Q: What does PBEsol give for Sn2CoNiSr (P4/nmm, no. 129)?
A: The volume is 20.1 Å³ per atom.

Q: What does HISS give for Au6MnHf (C2/m, no. 12) (uniaxial strain ε = +1.2% along [010])?
A: The volume is 17.7 Å³ per atom.

Task: estimate the PET-MAD-S 1.6 (machine-learned potential) result for InTlAu2S4 (P2221, no. 17).
Answer: volume 25.4 Å³ per atom

Q: What does PBEsol give for CrLiS2 (P-3m1, no. 164) (remark: not the ground state)?
A: The volume is 15.2 Å³ per atom.
In experiments on it, the volume is 15.57 Å³/atom (diffraction).

Task: estimate the HSE06 result for HfZrSi4C6 (Cm) (+1% biaxial strain in the (001) plane).
Answer: volume 12.1 Å³ per atom

Q: What does PBEsol give for EuBa2Sb2 (P-3m1, no. 164)?
A: The volume is 39.9 Å³ per atom.

Q: What does HSE06 give for Sn2InNi4Sb (I4/mmm, no. 139)?
A: The volume is 17.6 Å³ per atom.

Q: What does r²SCAN+D3(BJ) give for GeP (P-3m1, no. 164) (remark: doubtful: it relaxed to a cell whose proportions differ from the given one's by over 8%)?
A: The volume is 21.7 Å³ per atom.
Experiment gives GeP (C2/m) a volume of 20.75 Å³/atom (90 K, diffraction).

Task: estimate the HISS result for Ru3CuNi2Pt2 (I4mm, no. 107).
Answer: volume 12.8 Å³ per atom

Q: What does HSE06+D3 give for GeS2 (P42/nmc) (at 2 GPa)?
A: The volume is 21.2 Å³ per atom.
Experiment gives GeS2 (I-42d) at ambient pressure a volume of 22.88 Å³/atom (diffraction).

Task: estimate the r²SCAN+D3(BJ)-ATM result for YGe3 (Cmcm, no. 63).
Answer: volume 20.4 Å³ per atom

Task: estimate the r2SCAN result for Pb2CoV5 (P-4m2, no. 115).
Answer: volume 15.2 Å³ per atom

Task: estimate the GAM result for FeAlO3 (R3c, no. 161) (remark: not the ground state).
Answer: volume 9.7 Å³ per atom
In the lab, FeAlO3 (Pna21) shows a volume of 9.85 Å³/atom (298 K, diffraction).

Task: estimate the PBEsol result for KGeO2H (Cmcm, no. 63).
Answer: volume 16.7 Å³ per atom

Q: What does r2SCAN give for MgNiSn2O6 (R3) (spins alternating (10-11) planes)?
A: The volume is 11.2 Å³ per atom.

Task: estimate the r2SCAN result for Pb4SnSe3Te2 (R3m).
Answer: volume 31.1 Å³ per atom

Q: What does HSE06 give for In2SbAsS6Se2 (P1, no. 1)?
A: The volume is 29.3 Å³ per atom.

Task: estimate the PET-OMat-S (machine-learned potential) result for Ti3TaP2 (I4mm, no. 107).
Answer: volume 14.8 Å³ per atom

Task: estimate the HSE06 result for Au2U (P6/mmm, no. 191) (remark: not the ground state; doubtful: it relaxed to a cell whose proportions differ from the given one's by over 8%).
Answer: volume 21.2 Å³ per atom
When Au2U (P6/mmm) is measured, the volume is 20.31 Å³/atom (diffraction).

Task: estimate the PBEsol result for Co3Ir (Imm2, no. 44).
Answer: volume 11.5 Å³ per atom

Task: estimate the PBEsol result for CoPt7 (I4/mmm) (-0.8% biaxial strain in the (001) plane).
Answer: volume 14.4 Å³ per atom

Q: What does r2SCAN give for Zn4IrFe (C2/m, no. 12)?
A: The volume is 13.4 Å³ per atom.

Task: estimate the LDA result for CrNa2O4 (R-3, no. 148) (-0.5% equibiaxial strain in (0001)).
Answer: volume 13.9 Å³ per atom
Experiment gives unstrained CrNa2O4 (Cmcm) a volume of 13.84 Å³/atom (diffraction).

Q: What does MACE-MPA-0 (machine-learned potential) give for W5MoNb (Cm, no. 8) (+1.5% equibiaxial strain in (001))?
A: The volume is 16.5 Å³ per atom.

Q: What does r2SCAN give for Hf4MgN5 (I4/m, no. 87) (uniaxial strain ε = -0.75% along [001])?
A: The volume is 11.2 Å³ per atom.

Task: estimate the HSE06 result for Lu2SiSe (R-3m, no. 166).
Answer: volume 23.4 Å³ per atom

Task: estimate the PBEsol result for Mg2Hg2ZnTe5 (R3m) (R3m order with 12% unlike pairs).
Answer: volume 32.8 Å³ per atom

Q: What does PBEsol give for AgNb5 (Cmmm, no. 65) (uniaxial strain ε = -1.6% along [001])?
A: The volume is 17.2 Å³ per atom.

Task: estimate the SevenNet-0 (machine-learned potential) result for BaCu2O2 (I41/amd) (-1% uniaxial strain along [100]).
Answer: volume 16.9 Å³ per atom
As measured, unstrained BaCu2O2 (I41/amd) has a volume of 16.48 Å³/atom (diffraction).

Q: What does r2SCAN give for Co2Cu3Ni3 (Pm)?
A: The volume is 10.9 Å³ per atom.

Task: estimate the HSE06 result for Ni4Pt4RuFe (P4mm, no. 99) (-0.75% equibiaxial strain in (110)) (remark: doubtful).
Answer: volume 13.2 Å³ per atom

Task: estimate the r2SCAN result for Hf6IrCo (I4/mmm).
Answer: volume 19.1 Å³ per atom